Simulation summary

face-centered cubic palladium by LDA (VWN) -> density of states within about 0.2 eV of the Fermi level 2.246 states/eV per atom, mean Fermi velocity 2.787 10⁵ m/s
Ni9PdFeMn (P4mm) by SCAN -> net magnetic moment 1.1 μB/atom
NbP (P63/mmc), started as NiAs type by PBE (remark: doubtful) -> mean Fermi velocity 3.026 10⁵ m/s
LiSi2 (P-3m1) by WC -> volume 18 Å³/atom
TaTiN2 (P-6m2), under 4 GPa pressure by LDA -> calculated band gap 0.0 eV
RbMg4ScAs4 (P2/m), +3% biaxial strain in the (001) plane by PBEsol -> volume 24 Å³/atom
SrPbZr2O6 (I-42m) by PBE0@PBE -> calculated band gap 5.5 eV
Ga4Pt4YLa (P4mm), biaxially strained by +1% in the (001) plane by r²SCAN (remark: doubtful) -> density of states at the Fermi level 0.577 states/eV per atom
ZnCdTe2 (R-3m) by PET-OMat-S (machine-learned potential) -> formation energy -0.2 eV/atom
ZrTiBa2O6 (P4/mmm) by r²SCAN -> mean electron effective mass 0.67 m_e
GaAlCu2O4 (P-3m1) by PBE0 -> calculated smallest direct gap 4.859 eV
SbNbC2 (R3m) by LDA (remark: without LO-TO splitting) -> highest zone-center phonon frequency 709 cm-1
VNI, two-dimensional (2D) nanosheet, at the lattice parameters of TaNI by PW91 -> work function 5.7 eV
Cr2MnPt3Ni2 (Cmmm) by PBEsol (remark: not the ground state) -> density 13.77 g/cm³, mean distance to the nearest neighbour 2.581 Å, lattice constant a 7.371 Å, lattice constant b 7.482 Å, lattice constant c 3.769 Å, mean distance from the Cr site to its 12 nearest neighbours 2.641 Å
Ba2ZrSnO6 (P4/mmm), +1% biaxial strain in the (001) plane, other dimensions held by PET-OMat-S+D3(BJ) (machine-learned potential) -> energy relative to the unstrained cell 3.148 meV/atom, mean in-plane stress, positive in tension 3.353 GPa
lanthanum zinc titanate (R-3), -3% equibiaxial strain in (0001), other strain components zero by LDA (remark: doubtful) -> mean electron effective mass 3.14 m_e
Ca2ZrPbO6 (P4/mmm) by PBE -> elastic constant C33 269.3 GPa, elastic constant C44 49.09 GPa, Poisson's ratio (Hill average) 0.294, longitudinal speed of sound in a polycrystal 6.454 km/s, transverse speed of sound in a polycrystal 3.486 km/s, elastic Debye temperature 473.3 K
CsCl-type PdCu by PBE (remark: doubtful) -> density of states within about 0.2 eV of the Fermi level 0.667 states/eV per atom
WSeS (P-6m2) by PBE+D3(BJ) (remark: without LO-TO splitting) -> highest zone-center phonon frequency 427 cm-1; vs observed: WSeS (Janus 2H-type monolayer, P3m1): highest zone-centre phonon 423 cm⁻¹ (monolayer, 10 K, Raman)
NiTiHf2Si8 (Pm) by PBEsol -> shortest distance from Ni to its first shell of neighbours 2.269 Å, longest distance from Ni to its first shell of neighbours 2.373 Å
In4P3As (R-3m), biaxially strained by -1.6% in the (10-10) plane by PBEsol -> volume 21 Å³/atom
NbWSe2Te2 (P-6m2) by LDA -> density of states within about 0.2 eV of the Fermi level 0.574 states/eV per atom
K3P (P63/mmc), on the lattice of K3As by LDA -> shear modulus (Hill average) 6.30 GPa, Young's modulus (Hill average) 16.40 GPa, elastic constant C11 23.44 GPa, elastic constant C12 13.90 GPa, elastic constant C13 4.09 GPa
lead chloride (P42/mnm) by HSE06@PBE -> calculated band gap 4.0 eV; vs observed: PbCl2 (Pnma): band gap 4.86 eV (probably a direct gap, at an unstated temperature, from optical spectra, on microcrystals embedded in NaCl)